Computed values

Within HSE12, Na4BaAs2 (space group R-3m, #166) (+2% (10-10) biaxial strain) is found to have a calculated band-gap energy of 1.28 eV.
Within HSE06, BaBi (space group P63/mmc) is found to have a calculated band-gap energy of 0.00 eV.
Cd4Zn2S3Te3 (space group Cm, #8) (+1% biaxial strain in (001), no Poisson relaxation) was studied in r2SCAN, where its calculated band-gap energy equals 0.55 eV.
Ba2CoCuN2 (space group Pmmm, #47) was studied in r2SCAN, where its calculated band-gap energy equals 0.00 eV.
Within PBEsol+SOC, La2Ni3MnGe4 (space group P-4m2, #115) is found to have a calculated band-gap energy of 0.00 eV.
Within PBEsol+SOC, UIr2Ge2 (space group I4/mmm, #139) (+3% (001) biaxial strain) (remark: not the ground state; doubtful) is found to have a calculated band-gap energy of 0.00 eV.
Within LDA, HgN2 (space group C2/m, #12) is found to have a calculated band-gap energy of 1.19 eV.
Within HISS+SOC, BePb4S3Se2 (space group I4/mmm, #139) is found to have a calculated band-gap energy of 1.43 eV.
CaZn (space group Cmcm, #63) was studied in HSE06, where its calculated band-gap energy equals 0.00 eV.
Within v2-sregTM, Hf4C2AsSe (space group P-6m2, #187) (-2.25% (0001) biaxial strain) is found to have a calculated band-gap energy of 0.00 eV.
NbWC2 (space group Pmm2, #25) (+2% uniaxial strain parallel to [100]) was studied in BEEF-vdW, where its calculated band-gap energy equals 0.00 eV.
Within PBEsol, YCuTe2 (space group P-3m1) is found to have a calculated band-gap energy of 0.00 eV. In the lab, YCuTe2 (P-3m1) shows a band gap of 0.6 eV (low-temperature trigonal, ceramic).
Within SCAN0, Al2GeTe (space group I-42d, #122) (under 4 GPa) is found to have a calculated band-gap energy of 2.23 eV.
Within evGW0@r²SCAN, BaMoSe4 (space group I41/a, #88) is found to have a calculated band-gap energy of 1.88 eV.
ordered GaAs0.4Sb0.6 (space group I-4m2, #119) (+2.4% [110] uniaxial strain, lateral dimensions fixed) was studied in r²SCANh, where its calculated band-gap energy equals 0.58 eV.
VWSi2C4 (space group P3m1, #156) was studied in HSE06, where its calculated band-gap energy equals 0.00 eV.